First-principles data

Q: What does DFT-r2SCAN give for a (100)-oriented surface of tetragonal TiVO<sub>4</sub> (I-4m2) (5.7 Å film)?
A: The magnetization M is 0.2 μ_B/atom.

Q: What does PBE+D3 give for SiSe2 (Ibam)?
A: The volume is 28 Å³/atom.
As measured, it has a volume of 28.28 Å³/atom (diffraction).